Cd2ZnS2Se (space group Imm2) (-2.4% biaxial strain in the (010) plane) was studied in Stillinger-Weber (force field), where its atomic volume equals 23.3 Å³ per atom.
TiHf2NbO8 (space group Pmmm) (+1.2% isotropic strain within the (100) plane) was studied in GGA-PBEsol, where its atomic volume equals 11.9 Å³ per atom.
Within GGA-PBE, NbP (niobium monophosphide) (space group I41md) (-0.8% isotropic strain within the (001) plane) is found to have an atomic volume of 16.0 Å³ per atom.
Within LDA, BaSrHf2O6 (space group Cmmm) is found to have an atomic volume of 13.6 Å³ per atom.
YScTa2O8 (space group P2) was studied in PET-OMat-S (machine-learned potential), where its atomic volume equals 12.5 Å³ per atom.
Within SCAN, CuAu-ordered Ga2AsSb (space group P-4m2) is found to have an atomic volume of 25.6 Å³ per atom.
rock salt rubidium chloride was studied in r2SCAN+D3(BJ), where its atomic volume equals 35.1 Å³ per atom. When it is measured, the volume is 35.63 Å³/atom (diffraction).
SnSi5C6 (space group P3m1) (+1% axial strain in the [0001] direction) was studied in GGA-PBE, where its atomic volume equals 11.5 Å³ per atom.
MgReSbBi (space group I4/mmm) was studied in PET-OMAD-S (machine-learned potential), where its atomic volume equals 21.9 Å³ per atom.
Within r²SCAN, SiGe (space group Pmma) is found to have an atomic volume of 21.3 Å³ per atom.
Within r2SCAN+D3(BJ), Sn5MgO6 (space group P4mm) (at 2 GPa) is found to have an atomic volume of 16.3 Å³ per atom.
Within rev-vdW-DF2, Ge2Au2Te5 (space group P-3m1) (-2.4% uniaxial strain along [1-100]) is found to have an atomic volume of 25.5 Å³ per atom.
Within LDA, ε-indium(II) selenide (+1.5% isotropic strain within the (0001) plane) is found to have an atomic volume of 28.7 Å³ per atom.
RuRh (space group C2) (-0.5% biaxial strain in the (010) plane) was studied in PET-OMAD-S (machine-learned potential), where its atomic volume equals 13.3 Å³ per atom.
hcp iridium (space group P63/mmc) was studied in GGA-PBE, where its atomic volume equals 14.4 Å³ per atom. As measured, Ir (Fm-3m) has a volume of 14.15 Å³/atom (diffraction).
Within PET-OMat-S (machine-learned potential), Fe3Ni4Hg (space group Pmmm) (+1.6% isotropic strain within the (001) plane) is found to have an atomic volume of 12.5 Å³ per atom.